First-principles data

| Compound | Symmetry | Case | Theory | Remark | Result | measured |
|---|---|---|---|---|---|---|
| In3GaSb4 | Cm | - | DFT (PBE) | - | volume 34.9 Å³ per atom | - |
| hexagonal Mn₃Ga | P6₃/mmc | (0001) surface plane, 8.1 Å thick layer | DFT-LDA | - | surface energy 2.06 J/m² | - |
| monoclinic LaBr₂Cl | Pm | - | DFT (PBE) | - | calculated band gap 3.15 eV | - |
| InGaO3 | R-3 | - | PBE+D3(BJ) | - | volume 11.6 Å³ per atom | InGaO3 (P63/mmc): volume = 11.42 Å³/atom (diffraction) |
| wurtzite GaAs | P63mc | - | PBE+D3(BJ) | doubtful: it includes the strain energy of another functional's geometry | formation energy -0.30 eV per atom | GaAs (zincblende, F-43m): formation enthalpy = -74 kJ/mol |
| rhombohedral TlIn | R3̄m | - | r2SCAN meta-GGA | - | density of states within about 0.2 eV of the Fermi level 0.459 states/eV per atom; mean Fermi velocity 12.08 10⁵ m/s | - |
| 1T-titanium diselenide | - | isolated sheet, 1-layer-thick film | DFT-LDA | - | work function 5.45 eV | - |
| cubic ordered CdTe₀.₇₅Se₀.₂₅ | P4̄3m | neutral interstitial Cd, 32-atom supercell, referenced to the pure elements | DFT (PBEsol) | doubtful | formation energy 1.75 eV | - |
| trigonal SnPbGe₂ | P3m1 | (112̄0) surface plane, 8.9 Å thick layer | DFT (PBE) | - | mean distance to the nearest neighbour 2.702 Å; distance between the film's outermost nuclei 7.369 Å; shortest distance between two atoms 2.662 Å | - |
| ilmenite NiTiO3 | R-3 | (0001) surface, 13.8 Å film | PBEsol+U | - | electron affinity 6.48 eV | - |
| rhombohedral PbSnSeTe | R3m | (112̄0) surface plane, 8.9 Å thick layer | PBE0@PBE | - | electron affinity 3.35 eV | - |
| orthorhombic BaSrHfZrO₆ | Pmmm | - | SevenNet-0 (machine-learned potential) | doubtful: the cell and its end members may not have kept one structure | energy of mixing from BaSrHf2O6 and BaSrZr2O6 in the P4/mmm structure -0.386 meV/atom | - |
| orthorhombic Cs₃VCr₂F₁₂ | Amm2 | - | DFT (PBEsol) | - | volume 17.1 Å³ per atom | - |
| alpha-tin | Fd3̄m | substitutional Si impurity, site fraction 1/32 | r2SCAN meta-GGA | doubtful | density of states within about 0.4 eV of the Fermi level 0.059 states/eV per atom | - |
| orthorhombic FeNiB₂ | Pmn2₁ | - | MACE-MPA-0 (machine-learned potential) | doubtful: it relaxed to a cell whose proportions differ from the given one's by over 8% | formation energy -0.29 eV per atom | - |
| monoclinic SrZrNi₄P₄ | C2/m | neutral vacancy on the P sublattice (site 1 of 2), 30-atom supercell, referenced to the pure elements | DFT (PBE) | doubtful: it includes the strain energy of another functional's geometry | formation energy 2.09 eV | - |
| orthorhombic SnGeSi₄ | Imm2 | (100) surface plane, film thickness: 6.0 Å, termination: H | HSE06@PBE | - | ionization potential 4.93 eV | - |
| trigonal ZrV₂N₃ | P3̄m1 | (101̄0) surface plane, 7.8 Å thick layer | DFT (PBEsol) | - | surface energy 2.15 J/m² | - |
| tetragonal Sr₂MnO₄ | I4/mmm | - | AM05 | not the ground state | largest spin moment on one atom 2.634 μB | ordered moment = 2.42 μB (K2NiF4 type, for Mn, along c, neutron diffraction) |
| tetragonal FePtGa₂ | P4/mmm | - | DFT-LDA | - | mean Fermi velocity 4.524 10⁵ m/s | - |
| rhombohedral ordered Ga₀.₅Al₁.₅O₃ | R3̄ | Pb-for-Ga substitution, site fraction 1/4 | DFT (PBEsol) | doubtful: it includes the strain energy of another functional's geometry | substitution energy 5.03 eV | - |
| tetragonal CsSnI₂Cl | P4/mmm | - | revTPSS | - | hole mass (harmonic mean over directions) 0.054 m_e | - |
| rhombohedral CaMg | R3̄m | (112̄0) surface plane, 3.7 Å thick layer | DFT (PBE) | - | surface energy 0.52 J/m² | - |
| orthorhombic SnSi₂Ge₃ | Imm2 | (010) surface plane, film thickness: 18.2 Å, termination: H | DFT (PBEsol) | - | surface energy relative to the bulk and H2 molecules 0.273 J/m² | - |
| rhombohedral Cd₄HgSSe₄ | R3m | (112̄0) surface plane, 8.6 Å thick layer | DFT (PBEsol) | - | surface energy 0.30 J/m² | - |
| InGa2N3 | P63mc | C substituting for N (next to 1 Ga and 3 In), 1 in 18 | DFT (PBEsol) | doubtful: the moment doesn't fit the electron count, so bands are partly filled on this k-mesh | net spin moment of the cell 0.751 μB; largest spin moment on one atom 0.188 μB | - |
| cubic ordered Hf₀.₅Zr₀.₅Mo₂ | F4̄3m | Ta-for-Zr substitution, site fraction 1/4 | DFT (PBEsol) | - | density of states within about 0.4 eV of the Fermi level 0.589 states/eV per atom | - |
| RuBr3 | P63/mcm | neutral Ru vacancy, 24-atom cell, Ru-rich | PBE+D3(BJ) | - | formation energy 1.27 eV | - |
| hexagonal NbMoAs₂ | P6̄m2 | - | DFT (PBEsol) | - | formation energy -0.13 eV per atom | - |
| In3GaPSb3 | Cm | - | DFT (PBEsol) | - | density 5.497 g/cm³; mean distance to the nearest neighbour 2.635 Å; lattice constant a 14.70 Å; lattice constant b 4.410 Å; lattice constant c 7.674 Å; β of the conventional cell 100.1 ° | - |
| cubic Y₃TlZnP₄ | P4̄3m | Pb-for-Tl substitution, site fraction 1/4 | HSEsol | - | calculated widest gap near the Fermi level 0.967 eV; calculated gap between filled and empty levels 0.000 eV; largest spin moment on one atom 0.052 μB | - |
| orthorhombic ordered W₀.₇₅Mo₀.₂₅ | Cmmm | - | DFT (PBEsol) | doubtful | density of states within about 0.4 eV of the Fermi level 0.520 states/eV per atom | - |